Within r2SCAN+rVV10, C9H12N2O in P21 is found to have a volume per atom of 8.3 A^3/atom. Measurements on it find a volume of 8.90 Å³/atom (173 K, diffraction).
FrPdIO$_{6}$ in P312 was studied in DFT-r2SCAN, where its volume per atom equals 18.0 A^3/atom.